Experiment gives ZnO (P63mc) a band gap of 3.37 eV (powder, 10 K, photoluminescence). HSE06 with spin-orbit coupling gives wurtzite zinc(II) oxide (r2SCAN-optimized structure) a calculated least direct gap of 2.52 eV.

Experimentally, NiWO4 (P2/c) has a volume of 10.65 Å³/atom (diffraction). optB86b-vdW gives wolframite nickel(II) tungstate a volume of 11 Å³ per atom.